Calculated properties

LiNbO3-type magnesium titanate, under biaxial strain of +2% in the (10-10) plane
functional: PBEsol
volume: 10.4 Å³ per atom
measured: unstrained MgTiO3 (R-3): volume = 10.25 Å³/atom (diffraction)